compound; symmetry; system; method; result; lab value
BiRuO3; P4mm; at 5 GPa; rev-vdW-DF2; "lattice constant a 4.017 Å; lattice constant c 3.853 Å; density 9.562 g/cm³; mean distance to the nearest neighbour 2.059 Å; shortest distance from Ru to its first shell of neighbours 1.921 Å; longest distance from Ru to its first shell of neighbours 2.033 Å"; -
dicalcium silicate; P2₁/c, no. 14; -1.5% uniaxial strain along [100]; PBEsol; "lattice constant a 5.626 Å; lattice constant b 8.242 Å; lattice constant c 9.124 Å; density 3.067 g/cm³; mean distance to the nearest neighbour 1.826 Å; shortest distance from Ca to its first shell of neighbours 2.281 Å"; "Ca2SiO4 (P21/c): a = 5.505, b = 6.752 Å (synchrotron powder XRD, on the paper's own axes); unstrained Ca2SiO4 (β, P21/c): density = 3.27 g/cm³ (298 K)"
MoReSe4; P-6m2; at 6 GPa; r²SCAN+D3(BJ); "lattice constant a 3.234 Å; lattice constant c 12.24 Å; density 8.955 g/cm³; mean distance to the nearest neighbour 2.501 Å; shortest distance from Mo to its first shell of neighbours 2.504 Å; longest distance from Mo to its first shell of neighbours 2.504 Å"; -
AlN; F-43m; +1.5% biaxial strain in the (111) plane; PBEsol; "lattice constant a 4.414 Å; density 3.168 g/cm³; mean distance to the nearest neighbour 1.899 Å; shortest distance from N to its first shell of neighbours 1.899 Å; longest distance from N to its first shell of neighbours 1.915 Å; strain normal to the (111) plane -0.545 %"; "unstrained AlN (hexagonal, P63mc): density = 3.26 g/cm³ (theoretical); unstrained AlN (zincblende, F-43m): a = 4.38 Å (metastable polytype)"
Ge₄Se₃Te; Pm, no. 6; -; r²SCAN+rVV10; "lattice constant a 4.581 Å; lattice constant b 3.892 Å; lattice constant c 11.20 Å; density 5.450 g/cm³; mean distance to the nearest neighbour 2.571 Å; β of the conventional cell 90.14 °"; -
CdMn₃Te₄; R3m, no. 160; +1.6% biaxial strain in the (0001) plane; PBE; "lattice constant a 4.635 Å; lattice constant c 43.72 Å; density 4.825 g/cm³; mean distance to the nearest neighbour 2.773 Å; shortest distance from Cd to its first shell of neighbours 2.862 Å; longest distance from Cd to its first shell of neighbours 2.870 Å"; -
CrCsLiO₃; Cmcm, no. 63; -; PBE+U; "lattice constant a 5.523 Å; lattice constant b 13.51 Å; lattice constant c 5.463 Å"; -
GeO₈Si₂Sn; Imm2, no. 44; at 10 GPa; PBEsol; "lattice constant a 6.085 Å; lattice constant b 6.215 Å; lattice constant c 5.724 Å; density 5.761 g/cm³; mean distance to the nearest neighbour 1.795 Å; shortest distance from O to its first shell of neighbours 1.748 Å"; -
C₂Cr₂Sc; Fddd, no. 70; -; PBE; "lattice constant a 6.493 Å; lattice constant b 8.169 Å; lattice constant c 8.420 Å"; -
AsIn₂Sb; P3m1, no. 156; -; r2SCAN; "lattice constant a 4.470 Å; lattice constant c 7.363 Å; density 5.557 g/cm³; mean distance to the nearest neighbour 2.700 Å; shortest distance from As to its first shell of neighbours 2.654 Å; longest distance from As to its first shell of neighbours 2.706 Å"; -
Al₂LaO₆Sc; I4̄2m, no. 121; at 1.5 GPa; PBE; "lattice constant a 5.260 Å; lattice constant c 7.478 Å; density 5.359 g/cm³; mean distance to the nearest neighbour 1.985 Å; mean distance from the Sc site to its 4 nearest neighbours 2.181 Å"; -
wurtzite indium antimonide; -; +2% biaxial strain in the (0001) plane; r2SCAN; "lattice constant a 4.717 Å; lattice constant c 7.542 Å; density 5.406 g/cm³; mean distance to the nearest neighbour 2.856 Å; shortest distance from Sb to its first shell of neighbours 2.856 Å; longest distance from Sb to its first shell of neighbours 2.873 Å"; "InSb (P63mc): a = 4.571, c = 7.522 Å (nanostructure, X-ray diffraction); unstrained InSb (F-43m): density = 5.78 g/cm³ (300 K)"